DFT results

monoclinic Ba₅In₂O₂ (barium indium oxide) in C2/m, (010) surface plane
functional: DFT-r2SCAN
non-dissociative NH₃ adsorption energy with the r2SCAN functional: -0.65 eV

orthorhombic K₃InP₂ (potassium indium phosphide) in Ibam, (010) surface plane
functional: DFT-r2SCAN
ionization energy: 2.3 eV

monoclinic Ba3 O6 Se1 in C2/m
functional: DFT-HSE06
mean atomic volume: 16 A^3/atom

rhombohedral La₄Ti₃O₁₂ (lanthanum titanium oxide) in R3̄
functional: DFT-HSE06
calculated band gap E_g: 4.7 eV
measured: band gap = 3.95 eV (powder, diffuse reflectance onset)

C11b TaNi₂
functional: DFT-r2SCAN
formation energy of the most stable exchange antisite pair: 2.63 eV

Cs2CaH4 in I4/mmm
functional: an optimally tuned hybrid (PBE-based, with a spin-orbit correction)
calculated E_g^dir − E_g (optimally tuned hybrid): 0.03 eV

tetragonal AcVO₄ (actinium vanadium oxide) in I4₁/amd
functional: r²SCAN+U
shear elastic modulus: 29 GPa
E: 79 GPa

tetragonal SrNb₄O₆ (strontium niobium oxide) in P4/mmm, F interstitial defect
functional: DFT-r2SCAN
ΔV_rel(F_i): 11.1 Å3
F-induced change in net cell magnetic moment (one atom added): 1.02 Bohr magnetons